First-principles data

Ru5CoNi2 in No. 139, P = 16 GPa by PBEsol+DMFT → calculated band gap 0.00 eV
Mn2FePt9 in No. 164 by PET-OMat-S (machine-learned potential) → lowest optical phonon at the zone centre (negative if imaginary) 65.25 cm⁻¹
ordered Cd0.5Hg0.5Se0.25Te0.75 in No. 156 by MACE-MPA-0 (machine-learned potential) → elastic constant C44 10.41 GPa, Poisson's ratio (Hill average) 0.343, longitudinal speed of sound in a polycrystal 2.828 km/s, transverse speed of sound in a polycrystal 1.383 km/s, elastic Debye temperature 140.8 K
ordered GaTe0.5Se0.5 in No. 186 by rev-vdW-DF2 → energy of formation -0.42 eV/atom
ordered Ba0.5Ca0.5InBi2 in No. 74 by vdW-DF2 (remark: doubtful: it includes the strain energy of another functional's geometry) → energy of formation -0.34 eV/atom
GaAl3P2Sb2 in Amm2, -1% uniaxial strain along [001] by r2SCAN+D3(BJ) → hole mass (harmonic mean over directions) 0.240 m_e, energy relative to the unstrained cell 0.578 meV/atom, uniaxial stress, positive in tension -0.757 GPa
CaZn7O12 in No. 204 by PET-OMat-S (machine-learned potential) → volume 11.0 Å³/atom
Zr3Pd3Al2Ga in Amm2, Amm2 order with 50% unlike pairs by r2SCAN → density 7.510 g/cm³, mean distance to the nearest neighbour 2.676 Å, lattice constant a 7.069 Å, lattice constant b 12.48 Å, lattice constant c 7.182 Å
GaAl5SbAs5 in Pmm2 by B1WC → calculated smallest direct gap 1.754 eV
Na2HgMnCl6 in No. 146, moments aligned ferromagnetically by SCAN (remark: doubtful: it includes the strain energy of another functional's geometry) → energy of formation -1.51 eV/atom
Li2UTe3 in C2/m by PBEsol → net moment 0.33 μB/atom
TiHfCr in No. 74 by OFR2 → density of states within about 0.2 eV of the Fermi level 1.635 states/eV per atom
A15 Nb3Pt by r2SCAN-L → volume 17.4 Å³/atom; vs experiment: volume = 17.16 Å³/atom (diffraction)
Al7P3As3Sb in Imm2 by PBEsol → energy of formation -0.42 eV/atom
NbCr2InB4 in No. 47 by PET-OMat-S (machine-learned potential) → bulk modulus 168 GPa
IrCr2AsO8 in No. 65 by PBEsol → density of states within about 0.4 eV of the Fermi level 0.272 states/eV per atom, spin polarisation near the Fermi level 77.55 %, largest spin moment on one atom 2.277 μB